DFT results

Task: estimate the r2SCAN+D3(BJ) result for HfTi2Te6 (space group #162) (P-31m configuration, 67% heteroatomic pairs).
Answer: average DOS within approximately ±0.4 eV of the Fermi level 0.426 states/eV per atom

Q: What does DFT (LDA) give for Ti2Si2O7 (space group #12) (ε_[010] = +1.5%, uniaxial)?
A: The average DOS within approximately ±0.4 eV of the Fermi level is 0.558 states/eV per atom, the spin polarisation in the vicinity of the Fermi level is 55.32 % and the maximum spin magnetic moment on a single atom is 0.749 μB.

Q: What does DFT (r2SCAN) give for IrGe4 (space group #152) ((0001) in-plane biaxial strain of -1.5%)?
A: The average DOS within approximately ±0.4 eV of the Fermi level is 0.216 states/eV per atom, the energy difference ΔE with respect to the unstrained lattice is 6.216 meV/atom and the average in-plane stress (tensile positive) is -3.839 GPa.

Q: What does WC give for Mn3Pt (space group #115) ((100) in-plane biaxial strain of +4.5%)?
A: The average DOS within approximately ±0.4 eV of the Fermi level is 0.926 states/eV per atom and the maximum spin magnetic moment on a single atom is 2.982 μB.
When unstrained Mn3Pt (phase not stated) is measured, the ordered moment is 3 μB (for Mn, 77 K, atomically ordered).

Task: estimate the DFT (LDA) result for ZrNbMo2Cr4C4 (space group #107) (pressurized to 7.5 GPa).
Answer: average DOS within approximately ±0.4 eV of the Fermi level 0.626 states/eV per atom

Task: estimate the r2SCAN+rVV10 result for ZrTi3Co2Ni2Ge4 (space group Pm) (at 6 GPa).
Answer: average DOS within approximately ±0.4 eV of the Fermi level 0.664 states/eV per atom

Task: estimate the DFT (PBEsol) result for MgNi8 (space group #139) (FM spin arrangement).
Answer: average DOS within approximately ±0.4 eV of the Fermi level 1.542 states/eV per atom, spin polarisation in the vicinity of the Fermi level -48.32 % and maximum spin magnetic moment on a single atom 0.492 μB

Q: What does DFT (LDA) give for MoCoSi (space group #62)?
A: The average DOS within approximately ±0.4 eV of the Fermi level is 0.829 states/eV per atom.

Task: estimate the MS-B86bl result for U4ReOsAl6 (space group P-3m1) (+1.5% uniaxial strain along [0001]).
Answer: average DOS within approximately ±0.4 eV of the Fermi level 1.461 states/eV per atom, spin polarisation in the vicinity of the Fermi level 49.96 % and maximum spin magnetic moment on a single atom 2.105 μB

Q: What does OFR2 give for CoPt6Fe5 (space group #65) (pressurized to 10 GPa)?
A: The average DOS within approximately ±0.4 eV of the Fermi level is 0.680 states/eV per atom, the spin polarisation in the vicinity of the Fermi level is -34.23 % and the maximum spin magnetic moment on a single atom is 2.969 μB.

Task: estimate the r2SCAN+rVV10 result for TaW3Se8 (space group #44) (ε_[100] = +1.5%, uniaxial).
Answer: average DOS within approximately ±0.4 eV of the Fermi level 0.251 states/eV per atom

Task: estimate the DFT (PBEsol) result for GdFeO3-type SRO (applied [010]–[100] shear of +3.38%) (remark: doubtful: the average over energy may be far from the value at the Fermi level itself, and can even change the other way).
Answer: average DOS within approximately ±0.4 eV of the Fermi level 0.831 states/eV per atom

Q: What does DFT (PBEsol) give for Ge13C (space group I-4m2)?
A: The average DOS within approximately ±0.4 eV of the Fermi level is 0.106 states/eV per atom.

Task: estimate the mBEEF result for Cu3AsSeS3 (space group #38).
Answer: average DOS within approximately ±0.4 eV of the Fermi level 0.224 states/eV per atom

Task: estimate the r2SCAN+SOC result for LaAuZn (space group Pnma).
Answer: average DOS within approximately ±0.4 eV of the Fermi level 0.642 states/eV per atom

Task: estimate the DFT (r2SCAN) result for pyrochlore bismuth iridate (+1.5% biaxial strain parallel to (111), zero out-of-plane strain).
Answer: average DOS within approximately ±0.4 eV of the Fermi level 0.349 states/eV per atom, energy difference ΔE with respect to the unstrained lattice 7.473 meV/atom and average in-plane stress (tensile positive) 6.540 GPa

Q: What does DFT (PBEsol) give for VCo5Ga6 (space group #71)?
A: The average DOS within approximately ±0.4 eV of the Fermi level is 0.659 states/eV per atom, the spin polarisation in the vicinity of the Fermi level is 4.17 % and the maximum spin magnetic moment on a single atom is 1.480 μB.

Q: What does hybrid DFT (HSE06) give for HfZr2TiN4 (space group C2)?
A: The average DOS within approximately ±0.4 eV of the Fermi level is 0.288 states/eV per atom.

Q: What does r2SCAN+D3(BJ) give for V2Pt2Se7Te (space group P3m1) (no spin)?
A: The average DOS within approximately ±0.4 eV of the Fermi level is 0.502 states/eV per atom and the energy relative to the solution obtained from ferromagnetic initial spins is 323.8 meV per V atom.

Task: estimate the DFT (r2SCAN) result for Zr3GeP (space group #1) (Cm configuration, 38% heteroatomic pairs).
Answer: average DOS within approximately ±0.4 eV of the Fermi level 0.545 states/eV per atom and relative energy vs. Cmcm ordering 107.8 meV/atom

Task: estimate the DFT (r2SCAN) result for Mn3Co13 (space group #35).
Answer: average DOS within approximately ±0.4 eV of the Fermi level 1.063 states/eV per atom, spin polarisation in the vicinity of the Fermi level -41.04 % and maximum spin magnetic moment on a single atom 2.754 μB

Q: What does DFT (r2SCAN) give for In5AlP2As4 (space group #99) (ε_[110] = +1%, uniaxial)?
A: The average DOS within approximately ±0.4 eV of the Fermi level is 0.418 states/eV per atom.

Task: estimate the DFT (PBEsol) result for Pt2PSb2Cl (space group #4) (with the lattice vectors of Pd2PSb2Cl).
Answer: average DOS within approximately ±0.4 eV of the Fermi level 0.221 states/eV per atom

Task: estimate the r2SCAN+rVV10 result for C4H2N2Se4 (space group #14) (pressurized to 4.5 GPa).
Answer: average DOS within approximately ±0.4 eV of the Fermi level 0.248 states/eV per atom

Task: estimate the SCAN result for MgTl2HfTe4 (space group P42/mcm).
Answer: average DOS within approximately ±0.4 eV of the Fermi level 0.223 states/eV per atom

Task: estimate the r2SCAN+SOC result for ZrSi7C3Ge5 (space group #160).
Answer: average DOS within approximately ±0.4 eV of the Fermi level 0.145 states/eV per atom

Task: estimate the MS1 result for orthorhombic MnCoSi ((001) in-plane biaxial strain of +1%).
Answer: average DOS within approximately ±0.4 eV of the Fermi level 0.390 states/eV per atom, spin polarisation in the vicinity of the Fermi level -33.66 % and maximum spin magnetic moment on a single atom 3.213 μB
Experiment gives unstrained MnCoSi (Pnma) an ordered moment of 2.2 μB (powder, for Mn, neutron diffraction).

Q: What does hybrid DFT (HSE06) give for BaCa3Rh6Cu2 (space group #160) (ε_[0001] = -2.4%, uniaxial)?
A: The average DOS within approximately ±0.4 eV of the Fermi level is 0.596 states/eV per atom, the energy difference ΔE with respect to the unstrained lattice is 4.258 meV/atom and the uniaxial stress σ (positive in tension) is -3.235 GPa.

Task: estimate the hybrid DFT (HSE06) result for molybdenum disilicide (space group #62).
Answer: average DOS within approximately ±0.4 eV of the Fermi level 0.065 states/eV per atom

Task: estimate the DFT (LDA) result for VS3 (space group #2) (remark: doubtful).
Answer: average DOS within approximately ±0.4 eV of the Fermi level 0.427 states/eV per atom

Task: estimate the optPBE-vdW result for Ru2Ir9Co (space group P4/mmm) (-1% biaxial strain in the (100) plane).
Answer: average DOS within approximately ±0.4 eV of the Fermi level 0.984 states/eV per atom and spin polarisation in the vicinity of the Fermi level -0.12 %

Q: What does TASK give for CdSn2S3 (space group #139) (I4mm configuration)?
A: The average DOS within approximately ±0.4 eV of the Fermi level is 0.035 states/eV per atom.